First-principles data

CuSi$_{2}$P$_{3}$ [Cc] | a calculation of effective masses (r²SCAN on HSE06's structure, without spin-orbit coupling) | magnitude of the exchange splitting of the valence band edge: 0.00 eV | average effective mass of the heavier carrier (r2SCAN): 0.60 m₀
Cs$_{2}$HgTe$_{2}$ [I4/mmm] | HSE06 | calculated E$_{gap}$: 2.42 eV
Hf$_{2}$NiRh$_{4}$Pt [P4/mmm] | r2SCAN | highest magnetic moment on any atom: 0.56 Bohr magnetons | saturation magnetic polarisation J$_{s}$: 0.00 T | Fermi-level spin polarization magnitude: 0.0 % | FM stabilisation energy against the most favourable competing order: -11 meV per magnetic atom
cubic Laves phase MgZn$_{2}$ | PBEsol | formation enthalpy: -0.14 eV per atom; vs experimental value: MgZn2 (P63/mmc): formation enthalpy = -41.4 kJ/mol (298 K, acid solution calorimetry)